Task: estimate the r²SCAN result for GdPdZn (space group P6̄2m).
Answer: volume 19.9 Å^3/atom

Q: What does r²SCAN give for LuCo₂P₂ (space group I4/mmm)?
A: The volume is 13.2 Å^3/atom.

Q: What does PBE give for Cs₂RbMnCl₅ (space group I4/mcm)?
A: The volume is 36.3 Å^3/atom.

Task: estimate the PBE result for Ba2LuUO6 (space group Fm-3m).
Answer: volume 16.6 Å^3/atom

Q: What does r²SCAN give for RuRh₃ZnAl₃ (space group R3̄m)?
A: The volume is 13.2 Å^3/atom.

Q: What does r²SCAN give for Y₆OsCd₂ (space group Immm)?
A: The volume is 28.0 Å^3/atom.

Q: What does r2SCAN+U give for LiCo₂(PO₄)₂ (space group C2)?
A: The volume is 13.2 Å^3/atom.

Q: What does r2SCAN+U give for molybdenum tetrafluoride (space group Im3̄m)?
A: The volume is 10.9 Å^3/atom.

Q: What does r²SCAN give for LiInCr4O8 (space group F-43m)?
A: The volume is 10.7 Å^3/atom.

Task: estimate the HSE06 result for hollandite titanium dioxide.
Answer: volume 12.7 Å^3/atom
When TiO2 (P42/mnm) is measured, the volume is 10.39 Å³/atom (diffraction).

Task: estimate the r²SCAN result for TaFe₂ (space group P6₃/mmc).
Answer: volume 13.5 Å^3/atom

Q: What does r²SCAN give for Li₂IrP (space group P6₃/mmc)?
A: The volume is 14.1 Å^3/atom.

Q: What does r2SCAN+rVV10 give for LiBO2 (space group Iba2) (no spin)?
A: The volume is 9.1 Å^3/atom.
Experimentally, LiBO2 (P21/c) has a volume of 9.26 Å³/atom (diffraction).

Q: What does r²SCAN give for HfMoCr (space group Imma) (no spin)?
A: The volume is 16.3 Å^3/atom.

Task: estimate the r²SCAN result for TaNiIr2 (space group Pmma).
Answer: volume 14.0 Å^3/atom

Task: estimate the r²SCAN result for SrLaMgOsO₆ (space group R3).
Answer: volume 12.3 Å^3/atom